DFT results

At the hybrid DFT (HSE06) level, B1 barium sulfide shows a theoretical band gap of 3.10 eV. Measurements on it find a band gap of 3.81 eV (NaCl structure, 2 K, indirect, X-Gamma).

At the DFT (r2SCAN) level, Rh2CuAl (Pmm2) shows a bulk modulus of 210 GPa.

According to LAK, KLaO2 (R-3m, No. 166) has a volume of 18.9 Å³/atom. Experiment gives KLaO2 (R-3m) a volume of 18.49 Å³/atom (diffraction).

According to DFT-PBEsol, calcium disilicide (CaSi2) (Fm-3m, No. 225) has a density of 2.318 g/cm³, a mean distance to the nearest neighbour of 2.818 Å, a lattice constant a of 6.509 Å and a shortest distance from Ca to another atom of 2.818 Å. When CaSi2 (C12, R-3m) is measured, the density is 2.5 g/cm³.